Simulation summary

monoclinic GeCu₂O₄ [C2/c] by r2SCAN => largest spin moment on one atom 0.664 μB [observed: GeCu2O4 (I41/amd): ordered moment 0.89 μB (for Cu, roughly, at 2 K, by neutron diffraction, on a powder)]
trigonal CoPtF₆ [P-31c] by PBEsol => shear modulus (Hill average) 32.53 GPa, Young's modulus (Hill average) 84.40 GPa, elastic constant C11 94.23 GPa, elastic constant C12 44.64 GPa, elastic constant C13 59.83 GPa, elastic constant C33 118.2 GPa
tetragonal Ca₅Mg₄Al [P4/mmm] by M06-SX => calculated band gap 0.00 eV
monoclinic FeCo₂Te₄ [C2/m] by PBEsol+DMFT => largest lasting moment of a d shell in the paramagnet 0.679 μB, largest instantaneous moment of a d shell 1.756 μB, mass enhancement of the quasiparticles 1.636
rhombohedral Ti₃FeS₆ [R-3] by vdW-DF3-opt1 => density of states within about 0.2 eV of the Fermi level 0.546 states/eV per atom
PbGeSeO6 [P312], +1.5% uniaxial strain along [0001] by HSE06 => volume 12.9 Å³ per atom
trigonal TiRu₂MoN₄ [P-3m1], 6 GPa by r2SCAN => lattice constant a 2.866 Å, lattice constant c 10.98 Å, density 8.541 g/cm³, mean distance to the nearest neighbour 2.109 Å, shortest distance from Mo to its first shell of neighbours 2.140 Å, longest distance from Mo to its first shell of neighbours 2.140 Å
monoclinic La₂NSF [C2/m] by PET-MAD-S 1.6 (machine-learned potential) => volume 21.6 Å³ per atom
NbSi [P63/mmc] by r2SCAN => density of states within about 0.4 eV of the Fermi level 0.558 states/eV per atom, energy relative to the Cmmm structure 10.70 meV/atom
tetragonal CdZrN₂ [I4₁/amd] by PBEsol => hole mass (harmonic mean over directions) 0.569 m_e, shear modulus (Hill average) 84.14 GPa, Young's modulus (Hill average) 218.8 GPa, elastic constant C11 335.2 GPa, elastic constant C12 168.4 GPa
α-Zn₂V₂O₇ [C2/c], 4.5 GPa by PBEsol => hole mass (harmonic mean over directions) 2.504 m_e
V4ZnAlC2 [P-6m2], +3% uniaxial strain along [1-100], other dimensions held by HISS => density of states within about 0.2 eV of the Fermi level 0.452 states/eV per atom, energy relative to the unstrained cell 10.74 meV/atom, uniaxial stress, positive in tension 9.541 GPa
Al5N3PAs [C222] by PBEsol => calculated band gap 0.00 eV
Li2HgSnS2Te2 [C2] by PET-MAD-S 1.6 (machine-learned potential) => volume 27.7 Å³ per atom
cubic Y₄Ge₃ [I-43d], 1.5 GPa by r2SCAN => volume 24.2 Å³ per atom
stannite-type Cu₂HgSnTe₄, [001] axis strained by +2.4%, remaining dimensions unchanged by r2SCAN => mean distance to the nearest neighbour 2.665 Å, shortest distance from Sn to its first shell of neighbours 2.830 Å, longest distance from Sn to its first shell of neighbours 2.830 Å
MgTe [P42/mnm], -1% uniaxial strain along [100] by r2SCAN => onset of strong absorption (10 per μm) 3.890 eV, reflectance at 589 nm 16.87 %, refractive index at 589 nm 2.394, extinction coefficient at 589 nm 0.000, refractive index at 193 nm 1.781, extinction coefficient at 193 nm 2.232
trigonal BaFeRhO₆ [P312], 1.5 GPa by LDA => volume 13.1 Å³ per atom
orthorhombic Ir₃Pd [Pmmn] by PET-OMat-S (machine-learned potential) => bulk modulus 290 GPa
MnPdP [P-62m], spins parallel by LDA => net magnetic moment 0.80 μB per atom
monoclinic NiCuAl₄ [C2/m] by r2SCAN => volume 13.6 Å³ per atom
monoclinic V₂Se₃ [C2/m], -0.8% strain applied along the [010] axis by rVV10 (remark: doubtful: the average over energy may be far from the value at the Fermi level itself, and can even change the other way) => density of states within about 0.2 eV of the Fermi level 0.469 states/eV per atom
monoclinic SrCd₂Sn₂ [P2₁/m] by PET-OMat-S (machine-learned potential) (remark: without LO-TO splitting) => highest zone-center phonon frequency 165 cm⁻¹
rhombohedral BaCoZnAl [R3m], (11-20)-plane biaxial strain: +1.5% by LDA => density of states within about 0.2 eV of the Fermi level 0.782 states/eV per atom, mean Fermi velocity 3.206 10⁵ m/s
Co4In3Sn2Sb [P3m1] by LDA => density of states within about 0.2 eV of the Fermi level 0.857 states/eV per atom
In2Ga2S3Te [Pm] by PBEsol => shear modulus (Hill average) 23.69 GPa, Young's modulus (Hill average) 58.44 GPa, Poisson's ratio (Hill average) 0.233, longitudinal speed of sound in a polycrystal 3.596 km/s, transverse speed of sound in a polycrystal 2.121 km/s
monoclinic C₃H₃BrN₂O₃ [P2₁/m] by r2SCAN+rVV10 => volume 11.4 Å³ per atom
2H-TaS2 [P63/mmc], +2.4% uniaxial strain along [1-100] by vdW-DF3-opt2 => density of states within about 0.2 eV of the Fermi level 0.813 states/eV per atom, energy relative to the unstrained cell 5.842 meV/atom, uniaxial stress, positive in tension 4.130 GPa
TiNb3C2P2 [P3m1] by r2SCAN => formation energy -1.01 eV per atom
trigonal ordered ZrReS₀.₅Te₃.₅ [P3m1] by HSE06 => density of states within about 0.4 eV of the Fermi level 0.385 states/eV per atom
rhombohedral Sc₂InS [R-3m] by HSE06 => density of states within about 0.2 eV of the Fermi level 0.384 states/eV per atom, mean Fermi velocity 4.741 10⁵ m/s, shear modulus (Hill average) 49.10 GPa, Young's modulus (Hill average) 122.8 GPa, elastic constant C11 142.5 GPa, elastic constant C12 32.16 GPa
monoclinic ordered GaP₀.₆As₀.₄ [C2] by SevenNet-0 (machine-learned potential) => volume 21.9 Å³ per atom